Simulation summary

With HSE06+D3, we obtain for beta-GaS (space group P63/mmc) a calculated VBM–CBM gap of 2.18 eV. When it is measured, the band gap is 2.52 eV (layered hexagonal, photoconductivity spectroscopy).
With HSE06, we obtain for DyAlCO (space group R-3m, No. 166) (remark: 4f levels left out) a calculated VBM–CBM gap of 1.16 eV.
Calculations on Bi4GeTe7 (space group P-3m1, No. 164) with HSE06 yield a calculated VBM–CBM gap of 0.79 eV. Experimentally, Bi4GeTe7 (P-3m1) has a band gap of 0.22 eV (0 K, intrinsic conductivity against temperature).
With r²SCAN, we obtain for Ca2Ni3O8 (space group C2/m) a calculated VBM–CBM gap of 1.04 eV.
Calculations on Nd3Ga3Al2SnO14 (space group P321) with DD-RSH-CAM (remark: 4f levels left out) yield a calculated VBM–CBM gap of 7.02 eV.
Calculations on Cu3ScO6 (space group Cmmm, No. 65) with r²SCAN+U yield a calculated VBM–CBM gap of 0.66 eV.
Calculations on ordered ZnSe0.8S0.2 (space group R3m, No. 160) with HSE06 yield a calculated VBM–CBM gap of 2.51 eV. Measurements on ZnSe0.8S0.2 (P63mc) find a band gap of 2.84 eV (nanostructure, UV-vis absorption edge).
With HSE06, we obtain for PbSe2 (space group Fd-3m, No. 227) a calculated VBM–CBM gap of 0.12 eV.